First-principles data

PET-OMAD-S (machine-learned potential) run on Sn7Ge2Si5 [#160] (remark: without LO-TO splitting) finished: highest Γ-point phonon frequency = 434 cm^-1
PBEsol run on Ti2CoPt2Si4 [P-3m1] (remark: without LO-TO splitting) finished: highest Γ-point phonon frequency = 351 cm^-1
EAM (force field) run on Pt2PdNi3 [#10] (remark: without LO-TO splitting) finished: highest Γ-point phonon frequency = 265 cm^-1
PET-OMat-S (machine-learned potential) run on Zr2IrCo3 [R-3m] (remark: without LO-TO splitting) finished: highest Γ-point phonon frequency = 291 cm^-1
PET-MAD-S 1.6 (machine-learned potential) run on Ba7Sb3N2 [#139] (remark: without LO-TO splitting) finished: highest Γ-point phonon frequency = 231 cm^-1
PBEsol run on Al3N2As [#119], under biaxial strain of -1.5% in the (001) plane (remark: without LO-TO splitting) finished: highest Γ-point phonon frequency = 601 cm^-1
SevenNet-l3i5 (machine-learned potential) run on SrZn2PbTe4 [#10] (remark: without LO-TO splitting) finished: highest Γ-point phonon frequency = 221 cm^-1
SevenNet-l3i5 (machine-learned potential) run on CoCu7 [P-6m2] (remark: without LO-TO splitting) finished: highest Γ-point phonon frequency = 273 cm^-1
MACE-MPA-0 (machine-learned potential) run on AuCu7 [Fm-3m] (remark: without LO-TO splitting) finished: highest Γ-point phonon frequency = 239 cm^-1
MACE-MPA-0 (machine-learned potential) run on In5BP3Sb3 [P3m1] (remark: without LO-TO splitting) finished: highest Γ-point phonon frequency = 602 cm^-1
PBEsol run on CsCdInCl6 [#149] (remark: without LO-TO splitting) finished: highest Γ-point phonon frequency = 262 cm^-1
PBEsol run on Sc2InO [#166] (remark: without LO-TO splitting) finished: highest Γ-point phonon frequency = 442 cm^-1
MACE-MPA-0 (machine-learned potential) run on Ti6PdPt [#200] (remark: without LO-TO splitting) finished: highest Γ-point phonon frequency = 299 cm^-1
PBEsol run on LaFe [#63] (remark: doubtful: it relaxed to a cell whose proportions differ from the given one's by over 8%; without LO-TO splitting) finished: highest Γ-point phonon frequency = 253 cm^-1
SevenNet-l3i5 (machine-learned potential) run on AuCd4 [#87] (remark: without LO-TO splitting) finished: highest Γ-point phonon frequency = 118 cm^-1
PBEsol run on TiSSe, sheet (remark: without LO-TO splitting) finished: highest Γ-point phonon frequency = 371 cm^-1
PBEsol run on Ca2Ir4ZnSn3 [#115] (remark: without LO-TO splitting) finished: highest Γ-point phonon frequency = 238 cm^-1
PBEsol run on ordered Hg0.75Zn0.25S0.5Se0.5 [#156] (remark: without LO-TO splitting) finished: highest Γ-point phonon frequency = 274 cm^-1
PET-MAD-S 1.6 (machine-learned potential) run on In4NP2Sb [#6] (remark: without LO-TO splitting) finished: highest Γ-point phonon frequency = 454 cm^-1
PET-OMat-S (machine-learned potential) run on Ta4Pd [I4/m] (remark: without LO-TO splitting) finished: highest Γ-point phonon frequency = 176 cm^-1
r2SCAN run on SrSi2-type BaSi2, under biaxial strain of +0.75% in the (001) plane (remark: without LO-TO splitting) finished: highest Γ-point phonon frequency = 348 cm^-1 [lab value: BaSi2 (orthorhombic, Pnma): highest zone-centre phonon 486 cm⁻¹ (film, Raman microscopy)]
PBEsol run on YAgSe2 [C2/m] (remark: without LO-TO splitting) finished: highest Γ-point phonon frequency = 202 cm^-1
MACE-MPA-0 (machine-learned potential) run on PtPd2Ni6 [#12] (remark: without LO-TO splitting) finished: highest Γ-point phonon frequency = 232 cm^-1
PBEsol run on Ca4SbS2Cl [I4/mmm] (remark: without LO-TO splitting) finished: highest Γ-point phonon frequency = 261 cm^-1